DFT results

Compound & Space group & System & lab value & Method & Result \\
\hline
R8 germanium & - & - & Ge (Fd-3m): microindentation hardness 7.644 GPa, longitudinal speed of sound 5400 m/s (low frequency); Ge (cubic, Fd-3m): transverse speed of sound 3.207 km/s (0 K); Ge (diamond cubic, Fd-3m): Poisson's ratio 0.278 (125 to 375 K); Ge (diamond, Fd-3m): Debye temperature 370 K (0 K) & GFN1-xTB (tight binding) & elastic stiffness coefficient c$_{44}$ 34.46 GPa; polycrystalline Poisson's ratio ν (Hill average) 0.260; empirical-model Hv 5.164 GPa; polycrystalline P-wave velocity 4.427 km/s; polycrystalline shear wave velocity 2.522 km/s; θ$_D$ from the mean sound velocity 295.9 K \\
rhombohedral hafnium germanate & R$\bar{3}$m & - & - & MACE-MPA-0 (machine-learned potential) & elastic stiffness coefficient c$_{44}$ 179.9 GPa; polycrystalline Poisson's ratio ν (Hill average) 0.338; polycrystalline P-wave velocity 6.138 km/s; polycrystalline shear wave velocity 3.039 km/s; θ$_D$ from the mean sound velocity 469.7 K \\
rhombohedral ordered InP$_{0.8}$As$_{0.2}$ & R3m & - & - & SevenNet-l3i5+D3(BJ) (machine-learned potential) & elastic stiffness coefficient c$_{44}$ 30.82 GPa \\
tetragonal HfZrNb$_2$O$_8$ (hafnium zirconium niobium oxide) & P$\bar{4}$m2 & - & - & SevenNet-0 (machine-learned potential) & elastic stiffness coefficient c$_{44}$ 14.89 GPa \\
CuZn2AlSe4 & I-42m & - & - & PET-OMat-S (machine-learned potential) & elastic stiffness coefficient c$_{44}$ 39.09 GPa; polycrystalline Poisson's ratio ν (Hill average) 0.293; polycrystalline P-wave velocity 4.484 km/s; polycrystalline shear wave velocity 2.426 km/s; θ$_D$ from the mean sound velocity 283.9 K \\
hexagonal ZrMoCS & P$\bar{6}$m2 & - & - & MACE-MPA-0 (machine-learned potential) & elastic stiffness coefficient c$_{44}$ 66.15 GPa \\
trigonal CrMnPBi & P3m1 & - & - & PET-OMat-S (machine-learned potential) & elastic stiffness coefficient c$_{44}$ 41.83 GPa; polycrystalline Poisson's ratio ν (Hill average) 0.271; polycrystalline P-wave velocity 3.623 km/s; polycrystalline shear wave velocity 2.031 km/s; θ$_D$ from the mean sound velocity 259.4 K \\
hexagonal Th$_2$PdAu$_3$ intermetallic & P$\bar{6}$m2 & - & - & MACE-MPA-0 (machine-learned potential) & elastic stiffness coefficient c$_{44}$ 15.39 GPa; polycrystalline Poisson's ratio ν (Hill average) 0.427; polycrystalline P-wave velocity 3.013 km/s; polycrystalline shear wave velocity 1.077 km/s; θ$_D$ from the mean sound velocity 128.7 K \\
tetragonal CaZn$_5$O$_6$ (calcium zinc oxide) & P$\bar{4}$m2 & - & - & SevenNet-l3i5 (machine-learned potential) & elastic stiffness coefficient c$_{44}$ 18.03 GPa; polycrystalline Poisson's ratio ν (Hill average) 0.409; polycrystalline P-wave velocity 5.539 km/s; polycrystalline shear wave velocity 2.170 km/s; θ$_D$ from the mean sound velocity 310.0 K \\
tetragonal KMgBi intermetallic & P4/nmm & - & Debye temperature 212 K (single crystal, calorimetric, T^3 term of heat capacity) & PBEsol+SOC & elastic stiffness coefficient c$_{44}$ 9.84 GPa; polycrystalline Poisson's ratio ν (Hill average) 0.242; polycrystalline P-wave velocity 2.863 km/s; polycrystalline shear wave velocity 1.671 km/s; θ$_D$ from the mean sound velocity 171.7 K \\
rhombohedral HgMnSSe & R3m & - & - & PET-OMat-S (machine-learned potential) & elastic stiffness coefficient c$_{44}$ 1.28 GPa; frequency of the highest optical mode at Γ in the computed cell 341.9 1/cm; polycrystalline Poisson's ratio ν (Hill average) 0.306 \\
wurtzite aluminum arsenide & - & in the GaAs lattice & - & MACE-MPA-0 (machine-learned potential) & elastic stiffness coefficient c$_{44}$ 29.26 GPa \\